* MnCo2Ge (space group Fm-3m): SevenNet-l3i5 (machine-learned potential) formation enthalpy -0.28 eV atom⁻¹ [experimental value: formation enthalpy -126.4 kJ/mol, or -0.3275 eV/atom (powder, 298 K, high-temperature direct synthesis calorimetry)]
* BaMn2O5Sr (space group Pmc2_1), spins ferromagnetic: TPSS (remark: doubtful: it includes the strain energy of another functional's geometry) formation enthalpy -2.28 eV atom⁻¹
* Rh2NiCu2Al5 (space group C2/m): LAK (remark: doubtful: it includes the strain energy of another functional's geometry) formation enthalpy -0.55 eV atom⁻¹
* GaInS6Y2 (space group P-6m2): MACE-MPA-0+D3(BJ) (machine-learned potential) formation enthalpy -1.37 eV atom⁻¹